Simulation summary

Within SevenNet-l3i5+D3(BJ) (machine-learned potential), MgZnPb<sub>2</sub>Br<sub>8</sub> in C2/m is found to have an E<sub>f</sub> of -1.22 eV atom⁻¹. In experiments on Cd2CuInSe4 (alloy, F-43m), the band gap is 1.05 eV. Within HSE06, Cd<sub>2</sub>CuInSe<sub>4</sub> in Cm is found to have a computed band gap of 0.72 eV. Within PBEsol, ordered HgSe<sub>0.75</sub>Te<sub>0.25</sub> in Amm2 is found to have a θ<sub>D</sub> from the mean sound velocity of 141.1 K. Within MACE-MPA-0 (machine-learned potential), AgAlGeO<sub>4</sub> in I-4 is found to have an E<sub>f</sub> of -1.94 eV atom⁻¹.